First-principles data

According to r2SCAN shifted to the HSE06 gap, CN in Pnnm has a refractive index at long wavelengths of 2.16, an electronic permittivity of 4.68, a refractive index at 589 nm of 2.19, a birefringence at long wavelengths of 0.133, a birefringence at 589 nm of 0.137 and a Abbe number of 60. Experiment gives CN (Pbca) a refractive index of 1.462 (film, at 670 nm, 100 K, two-laser interferometry).